Formula, Space group, System, Functional, Remark, Result, expt.
GaAlInN3, Cc, -, HSE06, -, onset of strong absorption (10 per μm) 3.723 eV; reflectance at 589 nm 16.39 %; refractive index at 589 nm 2.361; extinction coefficient at 589 nm 0.000; refractive index at 193 nm 2.731; extinction coefficient at 193 nm 0.870, -
(110) TaRuCoZn surface, F-43m, 8.5-Å-thick slab, r²SCAN+rVV10, -, surface energy 2.98 J/m2, -
HfZr2MoC4, R3m, "neutral Hf antisite on the Zr site (Hf_Zr) (site 1 of 2), supercell size: 32 atoms, reference: pure elements", PET-MAD-S 1.6 (machine-learned potential), "doubtful: the cells may differ in a second way, such as a distortion that only some of them made, so their differences needn't come from the stated change", defect formation energy -0.25 eV, -
ZrPd2Cu, I4/mmm, -, r2SCAN, -, density of states within about 0.2 eV of the Fermi level 0.384 states/eV per atom; mean Fermi velocity 5.310 10⁵ m/s, -
MgZn3Te4, P3m1, -, sX-LDA, -, computed band gap 1.96 eV, "MgZn3Te4 (alloy, F-43m): band gap = 2.4 eV (UV-vis-NIR transmittance)"
InGaSb2, P3m1, -, MS-B86bl, -, volume 32.5 Å³/atom, -
DyNi2P2, I4/mmm, "(100) surface, 3.8 Å film", PBEsol, -, spin polarisation near the Fermi level -74.49 %; largest spin moment on one atom 4.494 μB, -
Sc2Ti2BiSb, I4mm, "neutral Sb vacancy, 30-atom cell", PBEsol, -, density of states within about 0.4 eV of the Fermi level 1.193 states/eV per atom, -